DFT results

Compound & Symmetry & System & Method & Remark & Result & experiment \\
\hline
Pt1 Ta5 & C2/m & -0.75% biaxial strain parallel to (100) & PBEsol & - & average DOS within approximately ±0.2 eV of the Fermi level 0.643 states/eV per atom; strain energy 1.850 meV per atom; half-trace of the in-plane stress tensor (compression negative) -2.347 GPa & - \\
Al2 Ga1 In1 Sb4 & P$\bar{4}$m2 & - & r2SCAN & - & hole eff. mass (directional harmonic avg.) 0.131 m_e & - \\
Ca4 O5 Zn1 & I4 & - & PBEsol & - & conduction-band effective mass 0.41 m_e & - \\
C2 N2 S2 Sn1 & P$\bar{1}$ & - & r2SCAN+rVV10 & doubtful: two programs disagree under rVV10 & lattice parameter a 4.823 Å & a = 4.924 Å (single crystal, single-crystal X-ray diffraction, on the paper's own axes) \\
Al7 As5 Sb2 & I$\bar{4}$m2 & - & r2SCAN & - & average volume per atom 24.7 Å^3/atom & - \\
Cu1 O3 Sr2 & Immm & - & EV93 & - & average DOS within approximately ±0.2 eV of the Fermi level 0.119 states/eV per atom & - \\
beta-MoSi2 & P6222 & - & PBEsol & - & average volume per atom 13.2 Å^3/atom & MoSi2 (I4/mmm): volume = 13.42 Å³/atom (diffraction) \\
L12 Fe$_{3}$Ga & - & +1% biaxial strain parallel to (001) & HSE03 & without LO-TO splitting & top zone-centre optical mode 292 cm-1 & - \\
Ba2 O6 Pb3 Sn1 & P1 & - & MACE-MPA-0 (machine-learned potential) & - & E$_{f}$ -1.81 eV/atom & - \\
Ir1 Ni1 W2 & P4/mmm & - & HSE06 & - & B$_{0}$ 328 GPa & - \\
Sc3InAlN5 & Imm2 & - & r2SCAN+SOC & doubtful & conduction-band effective mass 0.63 m_e & - \\
MnFe2Co3 & P2/m & - & MEAM (force field) & - & B$_{0}$ 201 GPa & - \\
Ag2 Pb1 S3 & Cmc2$_{1}$ & - & PBEsol & - & E$_{f}$ -0.09 eV/atom & - \\
O4 Ta1 W1 & P$\bar{4}$2$_{1}$m & - & LDA & - & E$_{f}$ -2.65 eV/atom & - \\
LuZr3N4 & Cmmm & - & r2SCAN & - & resistivity ρ at 300 K 17.8 micro-ohm cm & - \\
Al1 Ga3 N3 Sb1 & Cm & +2.4% (001) biaxial strain, out-of-plane dimension fixed & HSE06 & doubtful & calculated bandgap 0.30 eV & - \\